Calculated properties

PBE gives MgCdAl4S8 (space group F-43m, #216) an atomic volume of 19.5 Å^3/atom.
r2SCAN predicts that YLuO3 (space group P3m1, #156) has an atomic volume of 13.2 Å^3/atom.
PET-MAD-S 1.6 (machine-learned potential) predicts that Ta2NbWO6 (space group Cm, #8) has an atomic volume of 11.3 Å^3/atom.
PBEsol predicts that Co2FeAl (space group Fm-3m) has an atomic volume of 11.1 Å^3/atom.
PET-MAD-S 1.6 (machine-learned potential) predicts that CsK3Se6 (space group Cm, #8) has an atomic volume of 33.1 Å^3/atom.
SCC-DFTB+LJ (tight binding) gives C (space group Fd-3m) an atomic volume of 5.7 Å^3/atom. In the lab, it shows a volume of 5.67 Å³/atom (283 K, diffraction).
optB88-vdW gives HfTiN2Cl2 (space group P21/m, #11) an atomic volume of 18.0 Å^3/atom.
PET-OMAD-S (machine-learned potential) gives ScAlN2 (space group P3m1, #156) an atomic volume of 12.3 Å^3/atom.